First-principles data

Ca4TaNbN6 [C2] by optB88-vdW -> calculated band gap 0.9 eV
NbRuIrCo [Pmmm], (001) in-plane biaxial strain of +1.6%, no out-of-plane cell relaxation by HSE03+SOC -> calculated band gap 0.0 eV
NbRu5Si4 [P4/mmm] by PBEsol+SOC -> calculated band gap 0.0 eV
LaCu2P2 [I4/mmm] by r2SCAN -> calculated band gap 0.0 eV
alpha-PbO2-type GeO2 [Pbcn], -0.75% biaxial strain in the (001) plane by HSE06 -> calculated band gap 4.1 eV; vs lab value: unstrained GeO2 (rutile, P42/mnm): band gap 4.68 eV (10 K, optical absorption)
Si2N2O [Cmc21], +1.6% biaxial strain in the (100) plane, other dimensions held by HSE06 -> calculated band gap 6.4 eV
Ir5RhCo4 [Amm2] by HSE06 (remark: doubtful: the cell isn't fully relaxed) -> calculated band gap 0.0 eV
Cu3Mn [R-3m] by optB86b-vdW (remark: not the ground state) -> calculated band gap 0.0 eV